DFT results

TaMoRu3Co3 (No. 99) by WC => density of states within about 0.2 eV of the Fermi level 0.881 states/eV per atom
TiNbRu2 (Fm-3m) by PBEsol => Poisson's ratio (Hill average) 0.363, longitudinal speed of sound in a polycrystal 5.980 km/s, transverse speed of sound in a polycrystal 2.770 km/s, elastic Debye temperature 378.3 K
WMoTaC3 (No. 174), on the lattice of WMoCrC3 by r2SCAN (remark: without LO-TO splitting) => highest zone-center phonon 748 cm-1
L10 iron platinum (No. 123) by HSE06 => magnetic moment 1.82 μB/atom [experiment: net moment = 1.7 μB/atom]